Crystal & Space group & Case & Theory & Remark & Result & experimental value \\
\hline
Zr$_{6}$CN$_{5}$ & P2/m & nitrogen-site oxygen (ON) (site 3 of 3), 1 out of 10 & GGA-PBEsol & - & average DOS within approximately ±0.4 eV of the Fermi level 0.306 states/eV per atom & - \\
Cu$_{2}$CdSn & P$\bar{6}$m2 & - & GGA-PBE & without LO-TO splitting & highest phonon wavenumber at q = 0 (without LO–TO splitting) 226 cm⁻¹ & - \\
InAlO$_{3}$ & R3c & (11$\bar{2}$0) surface, 5.1 Å thick layer & DFT-LDA & - & electron affinity (EA) 5.01 eV & - \\
Mg$_{2}$SiO$_{4}$ & P$\bar{3}$m1 & - & HSEsol & - & theoretical max. energy gap near E$_{F}$ 6.484 eV; theoretical energy separation between the highest filled and lowest empty states 6.484 eV & Mg2SiO4 (forsterite, Pnma): band gap 8.7 eV (300 K, normal-incidence specular reflectance) \\
CaBi$_{2}$ & Cmcm & (001) surface, 11.3 Å thick layer & GGA-PBEsol & - & average DOS within approximately ±0.2 eV of the Fermi level 0.610 states/eV per atom & - \\
Ge$_{7}$Si & C2/m & (110) surface, 13.0 Å thick hydrogen-passivated film & r²SCAN & doubtful: it includes the strain energy of another functional's geometry & surface energy referenced to the bulk and molecular H$_{2}$ 0.294 J m⁻² & - \\
BP & P6$_{3}$/mmc & ultrathin sheet, 2-layer & HSE & - & theoretical min. direct gap 0.920 eV & BP (F-43m): smallest direct gap 4.25 eV (film, photo- and electroreflectance) \\
Zr3TiSe8 & - & sheet & GGA-PBEsol & - & formation energy per atom -1.25 eV per atom & - \\